| formula | space group | functional | remark | result | experiment |
|---|---|---|---|---|---|
| RbAg₃S₂ | C2/m, #12 | r2SCAN | - | Bader volume averaged over Rb sites 27.9 Å³; Bader volume averaged over Ag sites 19.3 Å³; Bader volume averaged over S sites 26.7 Å³ | - |
| LiIn₂PaS₆ | R3, #146 | r2SCAN | - | valence-band separation Ev1 − Ev2 0.01 eV | - |
| Be(OH)2 | P212121 | r2SCAN with spin–orbit coupling | - | spin splitting ΔEVB 0.00 meV; spin splitting of the conduction band 0.00 meV | - |
| Mn₂P₅O₁₆ | P2/c, #13 | r2SCAN+U | - | valence-band hole effective mass at an angle of 16° to the reciprocal axis c* 1.6 m_0; hole band mass in a direction inclined at 16° to [100] 15 m_0; hole effective mass along the b axis 31 m_0 | - |
| Lu₇Pd₂Te₂ | Imm2, #44 | r2SCAN | - | reflectance at 450 nm 35 %; reflectance at 550 nm 46 %; reflectance at 633 nm 50 %; reflectance at 650 nm 51 % | - |
| ScAu₂Al₂ | P4/nmm, #129 | r2SCAN | - | resistivity × MFP, worst axis 15.3 ×10⁻¹⁶ Ω m² | - |
| CrMn₂Co | Fm3̄m, #225 | r2SCAN | - | atomic volume 13 Å³ per atom | - |
| BaMg(CO₃)₂ | R3̄, #148 | r2SCAN | - | atomic volume 12 Å³ per atom | BaMg(CO3)2 (R32): volume = 12.21 Å³/atom (diffraction) |
| Am₄Zr₃O₁₂ | P1̄, #2 | r2SCAN | - | absolute local spin moment on Am including SOC 5.15 μB | - |
| PuTiI₄ | C2/m, #12 | r2SCAN+U+rVV10 | - | minimum titanium–iodine bond distance d_min 2.97 angstrom; minimum plutonium–iodine bond distance d_min 3.16 angstrom | - |
| Zr₅Pt | Cmmm, #65 | r2SCAN | metallic, and in good metals electrons carry most of the heat | K/G 3.29; longitudinal wave velocity 4.31 km s⁻¹; sound velocity vT (shear mode) 2.01 km s⁻¹; mean sound speed 2.26 km s⁻¹; Debye temperature 243 K; minimum lattice contribution to the thermal conductivity 0.60 W/(m·K) | - |
| Mg₃GeTe₄ | I4̄2m, #121 | r2SCAN+rVV10 | - | hole effective mass in the ab plane 0.61 m_0; effective hole mass along the crystallographic c axis 3.5 m_0 | - |